DFT results

When cubic perovskite BaRuO3 (under +0.75% shear between [110] and [001]) is calculated with MACE-MPA-0 (machine-learned potential), the strain energy per atom is 0.172 meV/atom and the shearing stress (τ) is 0.558 GPa.

We ran DFT (PBE) on PbSn (R-3m) and found that its formation energy from the elements is 0.04 eV/atom.

We ran optB88-vdW on PbH2GeO4 (I-42d) (at 6 GPa) and found that its mean atomic volume is 11.4 Å^3/atom.

We ran SevenNet-0 (machine-learned potential) on Zr3Sn (Fm-3m) (+4.5% [111] uniaxial strain, lateral dimensions fixed) and found that its strain energy per atom is 18.39 meV/atom and its stress along the uniaxial loading direction (positive for tension) is 5.441 GPa.

We ran Stillinger-Weber (force field) on 4H-ZnS (P63mc) (+2.4% biaxial strain in the (0001) plane) and found that its mean atomic volume is 20.2 Å^3/atom. In the lab, unstrained ZnS (4-layer polytype, P63mc) shows a volume of 19.81 Å³/atom (diffraction).

When ScInGa2O6 (R3) is calculated with HSE06 hybrid DFT, the computed band gap Eg is 4.51 eV.

We ran DFT (PBE) on anatase-type SnO2 (I4_1/amd) (remark: doubtful) and found that its reciprocal of the direction-averaged inverse hole effective mass is 4.023 m0.

When PtCuAl (I4mm) (at 6 GPa) is calculated with DFT (PBEsol), the mean atomic volume is 13.0 Å^3/atom.